Calculations on Fr2CuAgO4 (Amm2, #38) with HISS yield an average volume per atom of 24.0 Å³ per atom. Calculations on Ti6O (P-31m, #162) (+3.6% uniaxial strain along [0001]) with LDA yield an average volume per atom of 14.6 Å³ per atom. In the lab, unstrained Ti6O (P-31m) shows a volume of 15.43 Å³/atom (diffraction). Calculations on Ag2Cu2TiTe4 (I-42m, #121) (-0.75% biaxial strain in the (001) plane) with r2SCAN0 yield an average volume per atom of 26.6 Å³ per atom. Calculations on RbTl2NbSe4 (I-42m, #121) with MACE-MPA-0 (machine-learned potential) yield an average volume per atom of 33.1 Å³ per atom. With OFR2, we obtain for MoPd2Au2 (P-3m1) an average volume per atom of 15.8 Å³ per atom. Calculations on InGaNAs (R3m, #160) (-3% biaxial strain in the (0001) plane) with PBEsol yield an average volume per atom of 18.1 Å³ per atom. Calculations on Ta2Sn2S7Se (P3m1, #156) with r2SCAN+rVV10 yield an average volume per atom of 21.6 Å³ per atom. With r2SCAN, we obtain for Y2HfIn3 (P4/mmm, #123) an average volume per atom of 24.4 Å³ per atom. With r2SCAN, we obtain for LaYCu2O4 (P-3m1, #164) an average volume per atom of 16.7 Å³ per atom. Calculations on SrAg2S2 (P-3m1, #164) with MS1 yield an average volume per atom of 22.5 Å³ per atom. With r2SCAN, we obtain for Ag4Al (Cmmm, #65) an average volume per atom of 18.3 Å³ per atom. Calculations on Zr4V2C3 (P31m, #157) with HISS yield an average volume per atom of 14.7 Å³ per atom. Calculations on In4BP4As (I-4m2) (at 1 GPa) with HISS yield an average volume per atom of 22.3 Å³ per atom. Calculations on InGa2N2As (P3m1, #156) (at 10 GPa) with r2SCAN+D4 yield an average volume per atom of 14.9 Å³ per atom. Calculations on Ca2BiSb2 (Immm, #71) (-2.4% biaxial strain in the (100) plane) with PET-MAD-S 1.6 (machine-learned potential) yield an average volume per atom of 29.6 Å³ per atom. Calculations on chalcopyrite ZnSnP2 (I-42d, #122) with PET-MAD-S 1.6 (machine-learned potential) yield an average volume per atom of 22.7 Å³ per atom. Calculations on SrCaAuP (F-43m, #216) with PET-OMAD-S (machine-learned potential) yield an average volume per atom of 23.6 Å³ per atom. Calculations on ilmenite-type ZnGeO3 (R-3, #148) with PBEsol+D3(BJ) yield an average volume per atom of 9.9 Å³ per atom. Calculations on Ag2InGaSSe3 (P1, #1) with optPBE-vdW yield an average volume per atom of 26.6 Å³ per atom. With PBEsol+U, we obtain for AgZnPO4 (I-4, #82) (-1.6% biaxial strain in the (001) plane) an average volume per atom of 14.0 Å³ per atom. In experiments on unstrained AgZnPO4 (P21/c), the volume is 14.08 Å³/atom (296 K, diffraction). With r2SCAN, we obtain for CuAg3Zn4 (P4/mmm, #123) an average volume per atom of 14.7 Å³ per atom. With HSE06, we obtain for InGa3P4 (Pm, #6) an average volume per atom of 21.7 Å³ per atom. Calculations on NaGaPbO4 (I-4) with HSE06 yield an average volume per atom of 16.9 Å³ per atom. With r2SCAN+D3(BJ), we obtain for Ba2SrTl2AsP3 (Cm, #8) an average volume per atom of 28.7 Å³ per atom. Calculations on PbMgC2O6 (R-3, #148) with PET-OMat-S (machine-learned potential) yield an average volume per atom of 12.1 Å³ per atom. With HSE06, we obtain for Ta2AgGa5 (P4/mmm) an average volume per atom of 16.3 Å³ per atom. Calculations on TlK2InCl4 (P2/m, #10) with r2SCAN+rVV10 yield an average volume per atom of 31.2 Å³ per atom. Calculations on ScAgSn (P-6m2, #187) with HSE06 yield an average volume per atom of 21.0 Å³ per atom. Experiment gives ScAgSn (P-62m) a volume of 20.94 Å³/atom (293 K, diffraction). Calculations on AuInSn (P42/mmc) with optB86b-vdW yield an average volume per atom of 24.7 Å³ per atom. Calculations on ZnWN2 (P6_3/mmc, #194) with r2SCAN yield an average volume per atom of 9.9 Å³ per atom. Calculations on Al2CO (I-42d, #122) with r2SCAN+D3(BJ) yield an average volume per atom of 11.1 Å³ per atom. With r2SCAN+rVV10, we obtain for MnCo2Sn (Fm-3m, #225) (-1.5% uniaxial strain along [110]) an average volume per atom of 12.9 Å³ per atom. In experiments on unstrained MnCo2Sn (Fm-3m), the volume is 13.57 Å³/atom (diffraction).